When V2Sn2S3Se5 in P3m1 (spins ferromagnetic) is calculated with rev-vdW-DF2, the volume per atom is 22 A^3/atom. When Al5Ga2Sb7 in R3m, rhombohedral is calculated with PET-OMat-S (machine-learned potential), the volume per atom is 30 A^3/atom. We ran DFT (PBEsol) on AgAsI6Li2 in R-3, rhombohedral (at 2 GPa) and found that its volume per atom is 28 A^3/atom. When Cl4InOW in C2/m, monoclinic is calculated with r2SCAN+rVV10, the volume per atom is 22 A^3/atom. When Cu2ZnGeS4 in Ama2 (-3% biaxial strain in the (001) plane) is calculated with hybrid DFT (HSE06) (remark: doubtful: the cell may not be fully relaxed), the volume per atom is 19 A^3/atom. We ran rVV10 on C10Br8 in P21/c (remark: doubtful: it relaxed to a cell whose proportions differ from the given one's by over 8%) and found that its volume per atom is 21 A^3/atom. In experiments on C10Br8 (Pbcn), the volume is 20.44 Å³/atom (100 K, diffraction). When ReSTe in F-43m, cubic (uniaxial [110] strain of -3%) is calculated with PET-OMAD-S (machine-learned potential), the volume per atom is 21 A^3/atom. Experimentally, unstrained ReSTe (F-43m) has a volume of 21.19 Å³/atom (diffraction). When As2BaMnO2PbZn2 in I4mm, tetragonal is calculated with DFT (PBEsol), the volume per atom is 18 A^3/atom. When HfAgF6 in P4/mmm (P4/mmm order with 33% unlike pairs) is calculated with PET-OMAD-S (machine-learned potential), the volume per atom is 20 A^3/atom. We ran PET-OMat-S (machine-learned potential) on F6MnPbZn in P312, trigonal and found that its volume per atom is 16 A^3/atom. When Mn2NpSi2 in I4/mmm, tetragonal is calculated with hybrid DFT (HSE06) (remark: doubtful), the volume per atom is 18 A^3/atom. We ran MACE-MPA-0 (machine-learned potential) on LiSe8 in Cm, monoclinic (remark: doubtful: it relaxed to a cell whose proportions differ from the given one's by over 8%) and found that its volume per atom is 29 A^3/atom. When BCCo2 in P-6m2, hexagonal is calculated with SevenNet-l3i5 (machine-learned potential), the volume per atom is 8 A^3/atom. When C3Hf2OZr2 in R-3m, rhombohedral (at 5 GPa) is calculated with DFT (r2SCAN), the volume per atom is 12 A^3/atom. We ran revTPSS on O6Pb2ScTa in P4/mmm, tetragonal and found that its volume per atom is 13 A^3/atom. When MgRhRuZr in F-43m, cubic is calculated with DFT (r2SCAN), the volume per atom is 16 A^3/atom.